Calculated properties

compound; space group; case; functional; remark; result; expt.
CaTlO6I; P312; on the lattice of BaTlO6I; HSE; -; "calculated smallest direct gap 3.001 eV; elastic tensor component C11 62.18 GPa; elastic tensor component C12 131.7 GPa; elastic tensor component C13 -1.15 GPa; elastic tensor component C33 48.64 GPa; elastic tensor component C44 1.88 GPa"; -
La3Li2Ga2; C2/m; -; GGA-PBEsol; -; volume per atom 24.3 Å3/atom; -
SrCr2O5; P21/m; -; MACE-MPA-0 (machine-learned potential); doubtful: it relaxed to a cell whose proportions differ from the given one's by over 8%; highest Γ-point phonon frequency of the simulation cell 736.1 1/cm; -
IrCoNi2Al4; I4mm; -; r2SCAN-L; -; ΔE_f -0.69 eV/atom; -
PdTe2Br6; P-1; at 2 GPa; HSE06+D3(BJ); -; "calculated smallest direct gap 2.074 eV; direction-averaged hole mass m_h (harmonic mean) 0.809 m_e"; -
VZnCd2Al3; C2/m; -; HSE; -; density of states within about 0.2 eV of the Fermi energy 0.257 states/eV per atom; -
K2Au2ZrTe4; C222; -; r²SCAN; -; "strong-absorption onset (α = 10 μm⁻¹) 1.688 eV; power reflection coefficient at 589 nm 38.06 %; refractive index at 589 nm 3.570; extinction coefficient k at 589 nm 1.473; refractive index at 193 nm 1.800; extinction coefficient k at 193 nm 1.744"; -
ZrMo6P4; P-6m2; on the lattice of ZrFe6P4; TASK; -; density of states within about 0.4 eV of the Fermi energy 0.591 states/eV per atom; -
ordered Ga0.2Al0.8As0.8Sb0.2; Imm2; -; HSE; -; calculated smallest direct gap 1.647 eV; -
ordered PbGe0.4Sn0.6; Imm2; +1% biaxial strain in the (010) plane; r²SCAN; -; "longest Sn bond length in the first coordination shell 2.925 Å; strain component in the direction normal to (010) -0.834 %"; -
chalcopyrite CdGeAs2; I-42d; -1.2% biaxial strain in the (100) plane; TASK; -; calculated smallest direct gap 0.570 eV; unstrained CdGeAs2 (I-42d): band gap = 0.53 eV
YBa2Ag3O6; P4/mmm; -; mBEEF; doubtful: it includes the strain energy of another functional's geometry; ΔE_f -1.83 eV/atom; -
Cu2ZnGaTe4; C2; -; GGA-PBEsol; -; volume per atom 26.3 Å3/atom; -
ordered SnS0.75Se0.25; Amm2; -; HSE; -; calculated electronic band gap 0.61 eV; SnS0.75Se0.25 (alloy, orthorhombic, Pnma): smallest direct gap = 1.2 eV (film, UV-Vis transmission)
N-Nb2O5; C2/m; +1.5% biaxial strain in the (100) plane; GGA-PBEsol; without LO-TO splitting; highest-frequency Γ mode without LO–TO splitting 990 1/cm; unstrained Nb2O5 (H, P2/m): highest zone-centre phonon = 995 cm⁻¹ (298 K)
V3Fe; Pm-3n; -; PBEsol+SOC; -; calculated electronic band gap 0.00 eV; -
MnVRh10; Imm2; -; r²SCAN; not the ground state; "density of states within about 0.4 eV of the Fermi energy 1.146 states/eV per atom; spin polarization near the Fermi level 7.27 %; maximum local spin moment 3.612 μ_B"; -
K2LiBi; Cmcm; -; optB86b-vdW; -; calculated smallest direct gap 0.559 eV; -
Ni2In; C2/m; on the lattice of Cu2In; GGA-PBEsol; -; calculated electronic band gap 0.00 eV; -
C6H6IP; P21/m; at 1 GPa; HLE16; -; m_e* 2.31 m_e; -
Mo2TiSiC4; P3m1; -; SCAN; -; density of states within about 0.2 eV of the Fermi energy 0.511 states/eV per atom; -
Rh2GeAs; Pmc21; -; GGA-PBEsol; without LO-TO splitting; highest-frequency Γ mode without LO–TO splitting 284 1/cm; -
ZrTeHI; R3m; -; rev-vdW-DF2; without LO-TO splitting; highest-frequency Γ mode without LO–TO splitting 920 1/cm; -
AlAsO4; C2; -; HSE; -; calculated electronic band gap 3.49 eV; -